How well do first-principles methods describe BeCo (Pm-3m)?

### Lattice constant a
| source | value | notes |
|---|---|---|
| r2SCAN | 2.574 Å | calculated |
| PBE | 2.592 Å | calculated |
| PBEsol | 2.565 Å | calculated |
| experiment | 2.61 Å | CsCl type, 298 K |
| experiment | 2.606 Å | CsCl type |
| experiment | 2.611 Å | CsCl type (B2) |
| experiment | 2.62 Å | cP2 |

### Volume
| source | value | notes |
|---|---|---|
| r2SCAN | 8.52 Å³/atom | calculated |
| rev-vdW-DF2 | 8.584 Å³/atom | calculated |
| PBE | 8.704 Å³/atom | calculated |
| PET-OMat-S (machine-learned potential) | 8.701 Å³/atom | calculated |
| revTPSS | 8.44 Å³/atom | calculated |
| MACE-MPA-0 (machine-learned potential) | 8.655 Å³/atom | calculated |
| PBEsol | 8.445 Å³/atom | calculated |
| LDA | 8.147 Å³/atom | calculated |
| TPSS | 8.537 Å³/atom | calculated |
| experiment | 8.85 Å³/atom | diffraction |

### Density
| source | value | notes |
|---|---|---|
| PBEsol | 6.682 g/cm³ | calculated |
| revTPSS | 6.68 g/cm³ | calculated |
| PBE | 6.47 g/cm³ | calculated |
| r2SCAN | 6.62 g/cm³ | calculated |
| experiment | 6.307 g/cm³ | X-ray density |